DFT-PBEsol gives 4H-germanium (+3% biaxial strain in (10-10), no Poisson relaxation) (remark: doubtful: the k-mesh, or the interpolation on it, may be too coarse; without LO-TO splitting) a highest phonon wavenumber at q = 0 (without LO–TO splitting) of 272 cm⁻¹. Measurements on unstrained Ge (diamond, Fd-3m) find a highest zone-centre phonon of 300.7 cm⁻¹ (single crystal, 298 K, Raman scattering). MACE-MPA-0 (machine-learned potential) gives Co3 Pd2 Si10 in #12 a lowest zone-center optical phonon frequency (negative if imaginary) of 50.54 cm⁻¹. revTPSS gives Li8SiO6 in P63cm a calculated min. direct gap of 4.683 eV. DFT-PBEsol predicts that RuIrNiAl3 in P4mm (remark: doubtful: it includes the strain energy of another functional's geometry) has an enthalpy of formation of -0.76 eV per atom. DFT (LDA) gives Ge1 Pb3 in #12 a lowest zone-center optical phonon frequency (negative if imaginary) of 13.28 cm⁻¹. DFT-PBEsol gives Co1 Ni3 Si4 in #6 ((010) biaxial strain, ε = +1.5%) a DOS near EF (about ±0.2 eV) of 0.287 states/eV per atom, an E_strained − E_unstrained of 1.218 meV atom⁻¹ and a mean in-plane stress (negative in compression) of 1.279 GPa. WC gives C1 Hf1 Se1 Zr1 in #160 ((0001) biaxial strain, ε = +1.2%) an average volume per atom of 16.4 Å³ per atom. DFT-PBEsol predicts that WO3 in Pm-3m (+2.4% biaxial strain in the (001) plane, other dimensions held) has a calculated min. direct gap of 1.466 eV. As measured, unstrained WO3 (P21/c) has a smallest direct gap of 3.5 eV (direct optical gap, photoelectrochemical). DFT-PBEsol predicts that ordered InGa0.5Al0.5O3 in #146 ((0001) biaxial strain, ε = -1.5%) has an E_strained − E_unstrained of 6.790 meV atom⁻¹ and a mean in-plane stress (negative in compression) of -6.641 GPa. DFT-r2SCAN predicts that L12 LuGa3 (remark: doubtful) has an avg. Fermi velocity vF of 8.304 10⁵ m/s. WC gives As4 Sr3 in #43 a hole eff. mass (directional harmonic avg.) of 0.995 m₀. DFT (LDA) predicts that InP (indium monophosphide) has an average volume per atom of 24.9 Å³ per atom. In the lab, it shows a volume of 25.41 Å³/atom (diffraction). HSEsol predicts that Cs2TiF6 (cesium hexafluorotitanate(IV)) in #164 has a calculated min. direct gap of 6.933 eV. MACE-MPA-0 (machine-learned potential) predicts that Cu2O (red copper oxide) in #224 has an average volume per atom of 13.2 Å³ per atom. In experiments on it, the volume is 12.97 Å³/atom (diffraction). DFT-PBE predicts that Ba2BiTaO6 in R-3 (-2% biaxial strain in the (0001) plane) has an a of 6.031 Å, a unit-cell edge length c of 15.20 Å, a crystal density of 7.914 g/cm3, an average nearest-neighbour interatomic distance of 2.181 Å, a shortest Ta–neighbor distance in the first coordination shell of 2.004 Å and a first-shell Ta bond distance (max.) of 2.004 Å. DFT-PBEsol gives ordered Ta0.5Nb0.5VO5 in #75 (strained +1.12% in shear between [100] and [001]) an average nearest-neighbour interatomic distance of 1.738 Å, a shortest Ta–neighbor distance in the first coordination shell of 1.834 Å and a first-shell Ta bond distance (max.) of 2.168 Å. DFT (LDA) gives In2S3 (diindium trisulfide) in #166 a calculated min. direct gap of 0.767 eV. Measurements on In2S3 (β, I41/amd) find a smallest direct gap of 2.0 eV (300 K, optical). DFT-r2SCAN predicts that Cu1 Pb1 Te2 in #123 has an average volume per atom of 28.1 Å³ per atom. RPBE gives Cu1 Ni1 Sn2 in #58 a DOS near EF (about ±0.2 eV) of 0.439 states/eV per atom. DFT-r2SCAN gives a sheet of Cr1 S4 Ta1 (remark: not the ground state) a DOS near EF (about ±0.2 eV) of 0.206 states/eV per atom, a near-EF spin polarization of 41.10 % and a largest on-site spin moment of 2.802 μ_B. PBE+D3(BJ) gives Al1 B3 N4 in #44 (under an applied pressure of 6 GPa) an electron band mass of 0.45 m₀. HSE06@PBE gives Pt2 Rb1 S3 in #166 (using the KPt2S3 cell parameters) a calculated energy gap of 2.07 eV. PBE+D3(BJ) predicts that MgI2 (magnesium diiodide) in #166 (remark: without LO-TO splitting) has a highest phonon wavenumber at q = 0 (without LO–TO splitting) of 267 cm⁻¹. DFT-r2SCAN gives Ga2 Pt2 Sr1 Ti1 in #44 (under an applied pressure of 2 GPa) a DOS near EF (about ±0.2 eV) of 0.673 states/eV per atom. PBE+D3(BJ) gives a sheet of Bi1 Sb1 Se2 Te1 an ionization potential (IP) of 5.56 eV. DFT-PBE gives Mo1 Te4 V1 in #187 a DOS near EF (about ±0.2 eV) of 0.193 states/eV per atom, a near-EF spin polarization of -33.70 % and a largest on-site spin moment of 1.259 μ_B. PBE+U gives F7 Hf1 In1 Ni1 in #63 an a of 6.541 Å, a unit cell dimension b of 11.27 Å and a unit-cell edge length c of 8.057 Å. revPBE predicts that Rb4SnS4 in P-43m (on the lattice of Cs4SnS4) has a calculated energy gap of 1.81 eV. DFT-PBEsol predicts that K4ZnP2 in C2221 has an enthalpy of formation of -0.37 eV per atom. DFT-PBE gives As1 In2 N1 in #115 an average volume per atom of 22.0 Å³ per atom. DFT-PBE gives Cs2Y2S3O in Pm (remark: doubtful: it includes the strain energy of another functional's geometry) an enthalpy of formation of -2.02 eV per atom. PET-OMAD-S+D3(BJ) (machine-learned potential) predicts that Ga5Al3Se8 in P3m1 has an incompressibility of 39 GPa.